DFT results

Task: estimate the WC result for LiSc2Ga2 intermetallic [No. 127].
Answer: density of states within about 0.2 eV of the Fermi level 0.752 states/eV per atom

Q: What does PBE give for Au [Fm-3m]?
A: The volume is 18 Å³ per atom.
As measured, it has a volume of 16.96 Å³/atom (diffraction).

Task: estimate the PBE result for the platinum nickel sulfide PtNiS2 [No. 47] (biaxially strained by +1.5% in the (001) plane) (remark: doubtful).
Answer: density of states within about 0.2 eV of the Fermi level 0.224 states/eV per atom and mean Fermi velocity 2.327 10⁵ m/s

Q: What does PBE give for orthorhombic ZnSiN2 [Pna21] (-2% biaxial strain in the (010) plane)?
A: The volume is 10 Å³ per atom.

Q: What does PBE+D3(BJ) give for S5 Se1 Sn2 Ta1 [No. 156]?
A: The volume is 22 Å³ per atom.

Q: What does revPBE give for the hafnium zirconium vanadium nitride HfZrV4N6 [No. 12]?
A: The density of states within about 0.4 eV of the Fermi level is 0.569 states/eV per atom.

Q: What does PBE give for ordered Si0.5Ge0.375Sn0.125 [No. 160]?
A: The volume is 23 Å³ per atom.

Q: What does HSE06 give for a two-dimensional (2D) nanosheet of Mo1 S2 Se2 W1?
A: The electron affinity is 3.9 eV.

Q: What does PBE+rVV10L give for the tantalum phosphide TaP [No. 187] (in the unit cell of MoP)?
A: The density of states at the Fermi level is 0.147 states/eV per atom.

Q: What does r2SCAN give for I2 O5 [No. 14] (biaxially strained by -3% in the (010) plane)?
A: The mean electron mass is 0.81 electron masses.

Task: estimate the WC result for W2CoPt [Pmm2] (at 2 GPa).
Answer: density of states within about 0.2 eV of the Fermi level 0.569 states/eV per atom and mean Fermi velocity 4.487 10⁵ m/s

Task: estimate the PBE result for LiNbO3-type ZnSnO3 [No. 161] (remark: doubtful: it includes the strain energy of another functional's geometry).
Answer: energy of formation -1.4 eV per atom